Calculated properties

DFT (r2SCAN) gives TaCoB in Pnma a volume of 10.8 Å³/atom.
DFT (r2SCAN) predicts that Eu3GaO in Pm-3m has a volume of 24.2 Å³/atom.
optB86b-vdW predicts that Li6MgTe4 in P42/nmc has a volume of 25.3 Å³/atom.
DFT (r2SCAN) gives HfTi2ZnGa6Al2 in P4/mmm a volume of 15.6 Å³/atom.
DFT (r2SCAN) predicts that BaLuCuSe3 in Cmcm has a volume of 25.2 Å³/atom.
DFT (r2SCAN) predicts that CsHf5Zr4N10 in R-3m has a volume of 12.8 Å³/atom.
DFT (r2SCAN) gives MnPd6Bi in R-3m a volume of 16.1 Å³/atom.
DFT (r2SCAN) gives Ba2In2O5 in Pbam a volume of 16.4 Å³/atom. Measurements on Ba2In2O5 (Ima2) find a volume of 16.97 Å³/atom (diffraction).
DFT (PBEsol) gives UHf3C4 in Pm-3m a volume of 12.9 Å³/atom.
DFT (r2SCAN) gives MoRe3Te2Se4S2 in P1 a volume of 22.8 Å³/atom.
BEEF-vdW predicts that Mg4Ni3Pt9 in Pm-3m has a volume of 15.3 Å³/atom.
DFT (r2SCAN) gives LiNi2Al in Fm-3m a volume of 11.1 Å³/atom.
DFT (r2SCAN) predicts that Y4Zr3O12 in P-1 has a volume of 13.3 Å³/atom.
DFT (r2SCAN) predicts that LiMg4CoF12 in P21212 has a volume of 10.8 Å³/atom.
DFT (r2SCAN) predicts that UBC in I41/amd has a volume of 12.2 Å³/atom.
r2SCAN+rVV10 gives HgSe in Pmma a volume of 29.6 Å³/atom. Measurements on HgSe (F-43m) find a volume of 27.98 Å³/atom (diffraction).
DFT (r2SCAN) gives GaAl2C in P63/mmc a volume of 13.3 Å³/atom.
DFT (PBEsol) gives ZrSiTe in P4/nmm a volume of 20.8 Å³/atom. As measured, ZrSiTe (P4/nmm) has a volume of 21.58 Å³/atom (diffraction).
DFT (r2SCAN) predicts that Sc4Hf3N8 in I4/mmm has a volume of 12.1 Å³/atom.
DFT (LDA) gives NbCo2 in Fd-3m a volume of 11.9 Å³/atom. When it is measured, the volume is 12.95 Å³/atom (diffraction).
HSE06+D3 predicts that RbGaAl2As2Te2 in I-4m2 has a volume of 27.1 Å³/atom.
r2SCAN+rVV10 gives CaPb2MgTe2O12 in I41md a volume of 12.6 Å³/atom.
DFT (r2SCAN) gives PbTi12Ge11O48 in Cmmm a volume of 10.1 Å³/atom.
DFT (r2SCAN) predicts that Ta2FeCo3Al2 in Pn-3m has a volume of 13.0 Å³/atom.
DFT (r2SCAN) gives Zr3Pd4Ge2Si2 in Immm a volume of 16.5 Å³/atom.
DFT (r2SCAN) gives FeNiP in P-62m a volume of 11.2 Å³/atom.
r2SCAN+rVV10 predicts that Ag2In2TeS3 in C2 has a volume of 26.2 Å³/atom.
DFT (r2SCAN) gives Tl3InZr2O10 in P21/m a volume of 13.7 Å³/atom.
hybrid DFT (HSE06) predicts that Ba7Cu8HgSi16O48 in C2 has a volume of 13.9 Å³/atom.
r2SCAN+rVV10 predicts that CrV2W3O17 in P1 has a volume of 12.8 Å³/atom.
r2SCAN+rVV10 predicts that KAlSiTeSe3 in P1 has a volume of 30.4 Å³/atom.
r2SCAN+rVV10 gives NbSbS2 in P-6m2 a volume of 20.8 Å³/atom.